Computed values

Sc-doped wurtzite AlN with Sc on 12.5% of cation sites, zero pressure, one Al₄₂Sc₆N₄₈ SQS | r2SCAN | lattice constant a 3.164 Å | unit-cell dimension along the c axis 5.004 Å
GaN in the NaCl (B1) structure containing 25% magnesium and 25% hafnium on the metal sites, zero pressure, one Ga₂₄Mg₁₂Hf₁₂N₄₈ SQS | PBEsol (remark: not checked against measurements) | lattice constant a 4.352 Å
layered hexagonal phase of GaN containing lithium at 2.08% and zirconium at 4.17% of the cation sites, constrained to stay flat, zero pressure, one Ga₄₅Zr₂LiN₄₈ SQS | PBEsol (remark: not checked against measurements) | lattice constant a 3.327 Å | unit-cell dimension along the c axis 4.716 Å
rutile TiO₂ with 1 Ti replaced by Sr and 2 O by F in a supercell of 16 formula units, stress-free P1 cell, most stable atomic arrangement found, axes from the ideal rutile unit cell (a ≤ b) | r2SCAN+rVV10 (remark: not checked against measurements; the rutile cell can't hold a distortion that may lower it) | a 4.628 Å | b 4.636 Å | length of lattice vector c 3.009 Å | Vf.u. 32.27 Å3 | max(abs(α − 90°), abs(β − 90°), abs(γ − 90°)) 0.8 degrees
layered hexagonal (held flat) AlN with Zn on 6.25% of the cation sites and Mo on 2.08% of the cation sites, stress-free, one quasi-random Al44Zn3MoN48 cell | LDA (remark: not checked against measurements) | lattice constant a 3.283 Å | unit-cell dimension along the c axis 4.157 Å
Y-doped polar orthorhombic Hf₀.₅Zr₀.₅O₂ (Pca2₁) with Y on 6.25% of cation sites and charge-compensating vacancies on 1.56% of O sites, (001) layer biaxially strained by -2%, one Hf₁₅Zr₁₅Y₂O₆₃ quasirandom cell, no configurational averaging | r2SCAN (remark: not checked against measurements) | lattice constant a 5.172 Å | lattice parameter b 4.965 Å | unit-cell dimension along the c axis 5.174 Å
rutile TiO2 with 2 Al for Ti and 1 O vacancy in 16 formula units, lowest arrangement found, (100) film at -1% biaxial strain, space group Cm, the ideal rutile cell's axes | LDA (remark: not checked against measurements; the rutile cell can't hold a distortion that may lower it) | a 4.594 Å | b 4.491 Å | length of lattice vector c 2.883 Å | Vf.u. 29.74 Å3 | max(abs(α − 90°), abs(β − 90°), abs(γ − 90°)) 1.1 degrees
wurtzite Al0.75Sc0.25N with Zr on 6.25% of the cation sites and compensating vacancies on 2.08% of the cation sites, (0001) film at +1% biaxial strain, one quasi-random Al32Sc12Zr3N48 cell | LDA (remark: not checked against measurements) | lattice constant a 3.293 Å | unit-cell dimension along the c axis 4.789 Å
C₃La₂Ni₅ (space group P4/mbm) | r2SCAN | a 8.267 Å | length of lattice vector c 4.032 Å [measured: a = 8.331, c = 4.028 Å (diffraction)]
sphalerite-structure ZnO:Mg (4.17 at.% of cations), zero pressure, one Zn₄₆Mg₂O₄₈ SQS | LDA (remark: not checked against measurements) | lattice constant a 4.492 Å
Hf₀.₅Zr₀.₅O₂ in the polar orthorhombic Pca2_1 structure with La replacing 3.12% and Ga replacing 3.12% of the cations, charge-balanced by vacancies on 1.56% of the O sites, zero pressure, one Hf₁₅Zr₁₅LaGaO₆₃ SQS | PBEsol (remark: not checked against measurements) | lattice constant a 5.245 Å | lattice parameter b 5.028 Å | unit-cell dimension along the c axis 5.079 Å
held-flat layered hexagonal Al₀.₇₅Sc₀.₂₅N with 6.25% O substituting on the anion sublattice and 2.08% charge-compensating vacancies on the cation sublattice, zero pressure, one Al₃₅Sc₁₂N₄₅O₃ SQS | LDA (remark: not checked against measurements) | lattice constant a 3.378 Å | unit-cell dimension along the c axis 4.188 Å
lutetium dodecaboride (LuB₁₂) (space group Fm-3m) | r2SCAN | a 7.442 Å [measured: a = 7.464 Å (UB12 type)]
TiO₂/SiO₂ superlattice (rutile phase, (101) stacking), alternating 2 and 2 cation planes, zero stress, space group P21/c, ideal rutile axes | LDA (remark: not checked against measurements) | a 4.340 Å | b 4.342 Å | length of lattice vector c 2.822 Å | Vf.u. 26.59 Å3 | max(abs(α − 90°), abs(β − 90°), abs(γ − 90°)) 0.6 degrees
hcp calcium | RPBE | a 3.9734 Å | length of lattice vector c 6.5342 Å [measured: a = 3.98, c = 6.52 Å (β, hcp)]
HfOsSi (space group P-62m) | RPBE (remark: the lattice has imaginary phonons at 295 K in one or more functionals) | a 6.6642 Å | length of lattice vector c 3.764 Å
layered hexagonal (held flat) GaN with Mg on 8.33% of the cation sites and O on 8.33% of the anion sites, stress-free, one quasi-random Ga44Mg4N44O4 cell | LDA (remark: not checked against measurements) | lattice constant a 3.299 Å | unit-cell dimension along the c axis 4.613 Å
rutile TiO2 with 2 Er for Ti and 1 O vacancy in 12 formula units, lowest arrangement found, stress-free, space group Pm, the ideal rutile cell's axes a ≤ b | PBEsol (remark: not checked against measurements; the rutile cell can't hold a distortion that may lower it; its symmetry isn't settled) | a 4.688 Å | b 4.688 Å | length of lattice vector c 3.063 Å | Vf.u. 33.57 Å3 | max(abs(α − 90°), abs(β − 90°), abs(γ − 90°)) 4.2 degrees
held-flat layered hexagonal GaN with 6.25% O substituting on the anion sublattice and 2.08% charge-compensating vacancies on the cation sublattice, σ = 0, Ga₄₇N₄₅O₃ supercell | r2SCAN (remark: not checked against measurements) | lattice constant a 3.305 Å | unit-cell dimension along the c axis 4.716 Å
In-doped wurtzite Al₀.₆₇Sc₀.₃₃N with In on 4.17% of cation sites, zero pressure, one Al₃₀Sc₁₆In₂N₄₈ SQS | LDA (remark: not checked against measurements) | lattice constant a 3.260 Å | unit-cell dimension along the c axis 4.958 Å
rutile TiO₂ with 2 Sc_Ti and 1 V_O per 8-f.u. cell, lowest arrangement found, (110) film clamped to the lattice of IrO2, space group Imm2, the ideal rutile cell's axes a ≤ b | r2SCAN+rVV10 (remark: not checked against measurements; for one orientation of the dopants) | a 4.547 Å | b 4.547 Å | length of lattice vector c 3.163 Å | Vf.u. 32.55 Å3 | max(abs(α − 90°), abs(β − 90°), abs(γ − 90°)) 5.2 degrees
a random wurtzite Al0.667In0.333N alloy | r2SCAN | lattice constant a 3.248 Å | lattice constant c 5.233 Å | mean first-neighbor Al-N distance 1.914 Å | mean first-neighbor In-N distance 2.133 Å
wurtzite Al0.75Sc0.25N with Zn on 8.33% of the cation sites and O on 8.33% of the anion sites, stress-free, one quasi-random Al32Sc12Zn4N44O4 cell | LDA (remark: not checked against measurements) | lattice constant a 3.207 Å | unit-cell dimension along the c axis 4.959 Å
Zn-Hf co-doped wurtzite Al₀.₆₇Sc₀.₃₃N with 8.33% Zn and 8.33% Hf on the cation sites, zero pressure, one Al₂₄Sc₁₆Hf₄Zn₄N₄₈ SQS | HSE06 (remark: not checked against measurements) | lattice constant a 3.338 Å | unit-cell dimension along the c axis 4.971 Å